{"formula": "Lu2Si3O9", "sg": "P63/mcm, hexagonal", "xc": "LDA", "volume [Å³/atom]": 12.6}
{"formula": "dhcp Pd", "sg": "P63/mmc, hexagonal", "measured": "Pd (Fm-3m): density = 12 g/cm³ (at STP)", "xc": "PBEsol", "density [g/cm³]": 12.07, "mean distance to the nearest neighbour [Å]": 2.737, "lattice constant a [Å]": 2.737, "lattice constant c [Å]": 9.028, "shortest distance from Pd to another atom [Å]": 2.737}
{"formula": "zinc-blende GaP", "sg": "F-43m", "measured": "density = 4.13 g/cm³ (theoretical density), a = 5.45 Å (zincblende, table headed low temperature)", "xc": "r2SCAN", "density [g/cm³]": 4.128, "mean distance to the nearest neighbour [Å]": 2.361, "lattice constant a [Å]": 5.452, "mean distance from the Ga site to its 4 nearest neighbours [Å]": 2.361}
{"formula": "LaBi3", "sg": "Pm-3m", "measured": "a = 4.99 Å", "xc": "PBE", "density [g/cm³]": 10.02, "mean distance to the nearest neighbour [Å]": 3.553, "lattice constant a [Å]": 5.025, "mean distance from the Bi site to its 12 nearest neighbours [Å]": 3.553}
{"formula": "MgMnTe2", "sg": "P-4m2", "xc": "HSE06", "remark": "not the ground state", "magnetic moment [μB/atom]": 1.25}
{"formula": "Cs2AgNi3F12", "sg": "R-3m, rhombohedral", "xc": "r2SCAN", "largest spin moment on one atom [μB]": 1.450}
{"formula": "Ba2AlTaO6", "sg": "P4/mmm, tetragonal", "xc": "PBE", "remark": "without LO-TO splitting", "highest zone-center phonon [cm-1]": 675}
{"formula": "Ba2TiPbO6", "sg": "P4/mmm, tetragonal", "xc": "PBEsol", "remark": "doubtful: it includes the strain energy of another functional's geometry", "formation energy [eV/atom]": -2.46}
{"formula": "FeCo6Pt7", "sg": "P4/mmm, tetragonal", "case": "-1% biaxial strain parallel to (001)", "xc": "PBE", "magnetic moment [μB/atom]": 1.21}
{"formula": "wurtzite AlN", "sg": "P63mc, hexagonal", "case": "+0.75% biaxial strain parallel to (0001)", "measured": "unstrained AlN (wurtzite, P63mc): static permittivity = 9.14 (quoted from earlier experiment)", "xc": "PBE", "static dielectric constant": 8.9}
{"formula": "SiGe", "sg": "C2/c, monoclinic", "xc": "WC", "remark": "doubtful: it includes the strain energy of another functional's geometry", "energy relative to the Pmma order [meV/atom]": -3.358}
{"formula": "K2In3Ga3", "sg": "R3m, rhombohedral", "xc": "PET-MAD-S 1.6 (machine-learned potential)", "formation energy [eV/atom]": 0.07}